{"compound": "SnSi4C5", "space_group": "#156", "system": "under biaxial strain of +1.6% in the (0001) plane, other dimensions fixed", "method": "GW (G0W0 from PBE)", "calculated Eg (direct) [eV]": 3.096}
{"compound": "InSc2N3", "space_group": "#12", "system": "shear strain of +3.6% between the [010] and [001] directions", "method": "RPBE", "calculated Eg (direct) [eV]": 1.718}
{"compound": "Mg6CdZnO8", "space_group": "P4/mmm", "system": "+2% uniaxial strain along [001]", "method": "PBE", "calculated Eg (direct) [eV]": 3.274}
{"compound": "ZrMo2O8 (zirconium(IV) molybdate)", "space_group": "#15", "method": "HSE06@PBE", "calculated Eg (direct) [eV]": 4.724}
{"compound": "LiCs2SbI6", "space_group": "#225", "system": "under 6 GPa pressure", "method": "PW91", "calculated Eg (direct) [eV]": 2.273}
{"compound": "tetragonal perovskite lead(II) titanate", "system": "+1.6% axial strain in the [001] direction", "method": "HSE06", "calculated Eg (direct) [eV]": 3.874}
{"compound": "Na2KS3", "space_group": "Amm2", "system": "+2.25% uniaxial strain along [100], other dimensions held", "method": "HSE06@PBE", "calculated Eg (direct) [eV]": 2.668}
{"compound": "Al2Ga2As3Sb", "space_group": "#6", "method": "GW (G0W0 from PBE)", "calculated Eg (direct) [eV]": 1.323}
{"compound": "LiBGeO4", "space_group": "I-4", "method": "HSEsol", "calculated Eg (direct) [eV]": 6.988}
{"compound": "Y2NBr3", "space_group": "Ibam", "system": "at 4.5 GPa", "method": "rSCAN", "calculated Eg (direct) [eV]": 3.545}
{"compound": "Al2AsSb", "space_group": "#160", "system": "+0.5% isotropic strain within the (0001) plane", "method": "LDA", "calculated Eg (direct) [eV]": 0.376}
{"compound": "AlInSb2", "space_group": "#156", "system": "-1.5% isotropic strain within the (0001) plane", "method": "PBEsol", "calculated Eg (direct) [eV]": 0.432}
{"compound": "Cd3ZnBe2S6", "space_group": "#1", "method": "HSE06@PBE", "calculated Eg (direct) [eV]": 3.047}
{"compound": "AlB3As4", "space_group": "#44", "method": "LDA", "calculated Eg (direct) [eV]": 0.712}
{"compound": "orthorhombic tridymite (silicon(IV) oxide)", "space_group": "#20", "system": "-3% axial strain in the [010] direction", "method": "LDA", "calculated Eg (direct) [eV]": 5.697, "lab value": "unstrained SiO2 (P42/mnm): optical gap 8.75 eV (single crystal, 290 K, optical absorption threshold)"}
{"compound": "PdBaF4", "space_group": "#140", "system": "-2.25% isotropic strain within the (110) plane", "method": "HSE06@PBE", "calculated Eg (direct) [eV]": 3.433}